Calculated properties

| compound | symmetry | case | theory | remark | result | observed |
|---|---|---|---|---|---|---|
| W2CSi | #26 | - | DFT (PBEsol) | - | lowest optical phonon at the zone centre (negative if imaginary) 79.22 cm⁻¹ | - |
| Al2SbBi | #122 | - | MACE-MPA-0 (machine-learned potential) | - | volume 31.4 Å³/atom | - |
| orthorhombic Cu2GeSe3 | - | - | HSE06 hybrid DFT | doubtful: it includes the strain energy of another functional's geometry | formation energy -0.35 eV/atom | formation enthalpy -173.9 kJ/mol (298 K, EMF) |
| cubic CdS | #216 | - | HSE03 | - | theoretical band gap 1.92 eV | band gap 2.42 eV (sphalerite, 298 K) |
| ilmenite CdSnO3 | - | [11-20] axis strained uniaxially by -1.5% | HSE06 hybrid DFT | - | theoretical smallest direct gap 2.901 eV; energy relative to the unstrained cell 1.635 meV/atom; uniaxial stress, positive in tension -2.648 GPa | unstrained CdSnO3 (ilmenite, R-3): band gap 3.07 eV |
| CuScAl4O8 | #160 | - | DFT-LDA | - | formation energy -3.04 eV/atom | - |
| Si5CGe4 | #160 | [0001] axis strained uniaxially by -2% | HSE06 hybrid DFT | - | volume 18.8 Å³/atom | - |
| In2GeBr2I2 | #12 | - | DFT (PBEsol) | - | hole mass (harmonic mean over directions) 0.398 m_e; shear modulus (Hill average) 8.02 GPa; Young's modulus (Hill average) 21.24 GPa; Poisson's ratio (Hill average) 0.324; longitudinal speed of sound in a polycrystal 2.450 km/s | - |
| D019 Fe3Sn | P63/mmc | +2.4% biaxial strain in the (0001) plane, other dimensions held | SCAN+rVV10 | - | magnetic moment 2.01 μB/atom | Fe3Sn (P63/mmc): net moment 1.7 μB/atom (at 2 K, by SQUID magnetometry, on a single crystal) |
| NaRb2TlF6 | R-3 | - | HSE06+BSE | - | binding energy of the lowest direct exciton 2.061 eV; energy of the lowest bright exciton 4.045 eV; refractive index at 589 nm with excitons 1.603 | - |
| WMo | Fd-3m | - | r2SCAN meta-GGA | - | density of states within about 0.2 eV of the Fermi level 0.486 states/eV per atom; Drude plasma energy (mean over directions) 7.489 eV; resistivity times mean free path, ρλ (mean over directions) 8.236 10⁻¹⁶ Ω m²; energy relative to the Cmmm structure -2.57 meV/atom | - |
| NaGaAs | #12 | [001], [010] shear strain component = +2.25% | PET-MAD-S 1.6 (machine-learned potential) | - | lowest optical phonon at the zone centre (negative if imaginary) 84.03 cm⁻¹ | - |
| Sc5P4As | #71 | - | DFT (PBEsol) | - | formation energy -1.53 eV/atom | - |
| MgCdZnSe3 | Imm2 | - | AM05 | - | volume 25.8 Å³/atom | - |
| HgP2 | #164 | - | HSE06 hybrid DFT | - | theoretical band gap 0.17 eV | - |
| MgRuRhSi | #216 | - | r2SCAN meta-GGA | - | resistivity at 300 K 3.4 μΩ cm | - |
| Al2AsSb | R3m | - | MACE-MPA-0 (machine-learned potential) | - | lowest optical phonon at the zone centre (negative if imaginary) 60.50 cm⁻¹ | - |
| Mg2Sc6CO | #225 | - | SevenNet-0 (machine-learned potential) | - | bulk modulus 105 GPa | - |
| L12 TaCo3 | - | - | r2SCAN meta-GGA | - | lattice constant a 3.600 Å; density 12.73 g/cm³; mean distance to the nearest neighbour 2.546 Å; mean distance from Co to its 12 nearest neighbours 2.546 Å | a = 3.647 Å (295 K), density 12.25 g/cm³ (α, Cu3Au type, X-ray density, metastable phase, X-ray diffraction) |
| B2PSb | #160 | - | DFT-LDA | - | formation energy 0.10 eV/atom | - |
| WRu3Al2 | #123 | biaxially strained by +2% in the (100) plane | DFT-LDA | - | density of states within about 0.2 eV of the Fermi level 0.540 states/eV per atom | - |
| BaCaPdCd | #160 | - | r2SCAN meta-GGA | without LO-TO splitting | highest zone-center phonon 195 cm-1 | - |
| TiGe | #123 | - | DFT-LDA | doubtful | mean Fermi velocity 4.018 10⁵ m/s | - |
| AgNi2Ga | #123 | - | DFT (PBEsol) | - | volume 12.6 Å³/atom | - |